DFT results

Crystal & Symmetry & System & Functional & Remark & Result & experiment \\
\hline
Al$_{2}$PAs & P3m1 & - & PBEsol & - & m$_{h}$* (harmonic average over directions) 0.330 mₑ & - \\
BAs & Fm-3m & - & revTPSS & - & formation energy from the elements 0.80 eV per atom & - \\
GaS & - & two-dimensional (2D) nanosheet, uniaxial ΔL/L$_{0}$ = +6% along the in-plane direction orthogonal to a shortest lattice vector & PBE & - & ionisation energy 6.15 eV & - \\
SnSi$_{3}$C$_{2}$Ge$_{2}$ & R3m & - & GFN1-xTB (tight binding) & - & DOS within ~0.2 eV of E$_{F}$ 0.218 states/eV per atom & - \\
SiV$_{2}$MoO$_{10}$ & - & two-dimensional (2D) nanosheet, uniaxial strain of +3% in the sheet plane, transverse to the shortest primitive vector, no Poisson relaxation & PBEsol & - & average nearest-neighbor distance ⟨d$_{NN}$⟩ 1.668 Å; thickness between the outermost atoms 5.968 Å; shortest center-to-vertex distance in the Si coordination polyhedron 1.662 Å; maximum first-shell Si–neighbour separation r$_{max}$ 1.662 Å & - \\
cubic BaTiO$_{3}$ & - & uniaxial strain ε = -3.6% along [111] & PET-OMAD-S (machine-learned potential) & - & average volume per atom 12.3 A^3/atom & unstrained BaTiO3 (Pm-3m): volume 12.89 Å³/atom (diffraction) \\
SnSiO$_{4}$ & P2$_{1}$ & shear strain of +5.4% between the [100] and [010] directions & MACE-MPA-0 (machine-learned potential) & - & E$_{strained}$ − E$_{unstrained}$ 2.963 meV atom⁻¹; shearing stress (τ) 1.114 GPa & - \\
TaNbCN & R$\bar{3}$m & R$\bar{3}$m-type order, 12% pairs of dissimilar atoms & PBEsol & - & ρ$_{calc}$ 11.50 g/cc; average nearest-neighbor distance ⟨d$_{NN}$⟩ 2.185 Å; unit-cell edge length a 3.126 Å; c-axis length 61.42 Å & - \\
AlCu & R$\bar{3}$m & - & TPSS & - & DOS within ~0.2 eV of E$_{F}$ 0.330 states/eV per atom; mean carrier speed at the Fermi energy 9.421 10⁵ m/s & - \\
BaSrTiPbO6 & Pmm2 & +0.8% biaxial strain in the (001) plane & r2SCAN & - & unit-cell edge length a 5.785 Å; b 5.820 Å; c-axis length 4.221 Å; ρ$_{calc}$ 6.731 g/cc; average nearest-neighbor distance ⟨d$_{NN}$⟩ 2.118 Å; shortest center-to-vertex distance in the Ba coordination polyhedron 2.859 Å & - \\
TaNbCo3Ga & P-6m2 & - & PET-OMat-S (machine-learned potential) & without LO-TO splitting & highest optical phonon frequency at Γ 361 cm^-1 & - \\
Re$_{2}$MoO$_{9}$ & P4/mmm & uniaxial strain ε = -3% along [110] & r2SCAN & - & DOS within ~0.4 eV of E$_{F}$ 0.162 states/eV per atom; E$_{strained}$ − E$_{unstrained}$ 9.262 meV atom⁻¹; σ (uniaxial, tension positive) -7.100 GPa & - \\
V$_{3}$Cr$_{3}$Ga$_{2}$ & Pmm2 & - & PBE & - & unit-cell edge length a 4.695 Å; b 4.701 Å; c-axis length 4.666 Å; ρ$_{calc}$ 7.229 g/cc; average nearest-neighbor distance ⟨d$_{NN}$⟩ 2.375 Å; shortest center-to-vertex distance in the Cr coordination polyhedron 2.237 Å & - \\
As$_{2}$Te$_{2}$Se & R3m & in the As$_{2}$Te$_{2}$S lattice & PBE+D3(BJ) & without LO-TO splitting & highest optical phonon frequency at Γ 215 cm^-1 & - \\
Hf$_{2}$S$_{2}$TeSe & P3m1 & (0001) in-plane biaxial strain of +2.4% & PBE+D3(BJ) & - & unit-cell edge length a 3.779 Å; c-axis length 48.21 Å; ρ$_{calc}$ 6.995 g/cc; average nearest-neighbor distance ⟨d$_{NN}$⟩ 2.630 Å; shortest center-to-vertex distance in the Se coordination polyhedron 2.692 Å; maximum first-shell Se–neighbour separation r$_{max}$ 2.696 Å & - \\
Sn2Mo2SSe7 & P3m1 & - & rev-vdW-DF2 & - & formation energy from the elements -0.31 eV per atom & - \\
TiMo & Cmmm & +1% biaxial strain in the (001) plane & EAM (force field) & doubtful: it relaxed to a cell whose proportions differ from the given one's by over 8% & average volume per atom 16.7 A^3/atom & - \\
TiSiO$_{4}$ & Cmmm & - & r2SCAN+rVV10 & - & conduction-band effective mass 0.90 mₑ & - \\
SnSiC2 & P3m1 & P3m1 order with 12% unlike pairs & PBE & - & ρ$_{calc}$ 5.297 g/cc; average nearest-neighbor distance ⟨d$_{NN}$⟩ 1.996 Å; unit-cell edge length a 3.349 Å; c-axis length 22.05 Å & - \\
Ge3Si2C & I-4m2 & - & PBE & doubtful & DOS within ~0.2 eV of E$_{F}$ 0.033 states/eV per atom & - \\
NbWSe$_{4}$ & - & two-dimensional (2D) nanosheet, in the NbWS$_{4}$ lattice & PBEsol & - & average nearest-neighbor distance ⟨d$_{NN}$⟩ 2.527 Å; thickness between the outermost atoms 3.531 Å; mean Se-site bond distance (CN = 3) 2.542 Å & - \\
ScGaO$_{3}$ & Pm$\bar{3}$m & - & r2SCAN & - & DOS within ~0.2 eV of E$_{F}$ 0.836 states/eV per atom; VRH shear modulus G 21.75 GPa; modulus of elasticity (Hill average) 61.57 GPa; elastic constant C$_{11}$ 238.6 GPa; elastic constant C$_{12}$ 62.70 GPa; elastic constant C$_{44}$ 3.75 GPa & - \\
AgBiO2 & R-3m & - & r2SCAN & - & computed lowest direct band-gap energy E$_{dir}$ 2.335 eV & - \\
o-HfO$_{2}$ & Pca2$_{1}$ & under uniaxial strain of +1.6% in the [010] direction, other dimensions fixed & PET-MAD-S 1.6+D3(BJ) (machine-learned potential) & - & E$_{strained}$ − E$_{unstrained}$ 3.690 meV atom⁻¹; σ (uniaxial, tension positive) 6.728 GPa & - \\
Ba$_{3}$ZrTi$_{2}$O$_{9}$ & Pmm2 & - & PBE & - & computed E$_{gap}$ 2.14 eV & - \\
YSc2AlN4 & C2/m & - & PET-MAD-S 1.6 (machine-learned potential) & - & formation energy from the elements -1.82 eV per atom & - \\
In$_{2}$AlAs$_{2}$Bi & P3m1 & at 3 gigapascals & SCAN & - & DOS within ~0.2 eV of E$_{F}$ 0.089 states/eV per atom & - \\
rutile GeO2 & P42/mnm & -2% biaxial strain in the (001) plane & RPBE & - & average volume per atom 10.0 A^3/atom & unstrained GeO2 (P42/mnm): volume 9.21 Å³/atom (diffraction) \\
RbOs$_{2}$C$_{6}$ & Fd$\bar{3}$m & in the RbOs$_{2}$O$_{6}$ lattice & r2SCAN+rVV10 & doubtful: the cell isn't fully relaxed & DOS within ~0.4 eV of E$_{F}$ 0.695 states/eV per atom; largest atomic spin magnetic moment 0.000 μ_B & - \\
ZnTiO3 & Pm-3m & at 8 GPa & PBEsol+U & without LO-TO splitting & highest optical phonon frequency at Γ 768 cm^-1 & - \\
FeNiB & Amm2 & - & MACE-MPA-0 (machine-learned potential) & without LO-TO splitting & highest optical phonon frequency at Γ 515 cm^-1 & - \\
VWSSe$_{3}$ & P3m1 & - & PBE+D3(BJ) & - & DOS within ~0.2 eV of E$_{F}$ 0.229 states/eV per atom; spin polarization near the Fermi level -21.94 %; largest atomic spin magnetic moment 0.827 μ_B & - \\